{"formula": "rocksalt CdTe", "xc": "WC", "V/N [A^3/atom]": 26.7, "measured": "CdTe (F-43m): volume = 34.01 Å³/atom (diffraction)"}
{"formula": "Al", "xc": "vdW-DF-C09", "V/N [A^3/atom]": 16.4, "measured": "volume = 16.41 Å³/atom (diffraction)"}
{"formula": "ordered Mg0.5Zn0.5O", "sg": "Cm, No. 8", "case": "(010) biaxial strain, ε = +1%", "xc": "MACE-MPA-0 (machine-learned potential)", "V/N [A^3/atom]": 12.4}
{"formula": "SnMgGe2N4", "sg": "Cm", "case": "-2.4% biaxial strain in the (001) plane", "xc": "PBEsol", "V/N [A^3/atom]": 12.9}
{"formula": "CuSn3O4", "sg": "P4mm, No. 99", "case": "at 1.5 GPa", "xc": "rev-vdW-DF2", "V/N [A^3/atom]": 16.0}
{"formula": "RbAu4Tl6", "sg": "P-6m2, No. 187", "xc": "r2SCAN", "V/N [A^3/atom]": 26.7}
{"formula": "MgCu2Te2", "sg": "P-4m2, No. 115", "xc": "r2SCAN", "V/N [A^3/atom]": 23.9}
{"formula": "K6CSe", "sg": "P-6m2, No. 187", "case": "at 12 GPa", "xc": "PBEsol", "V/N [A^3/atom]": 22.5}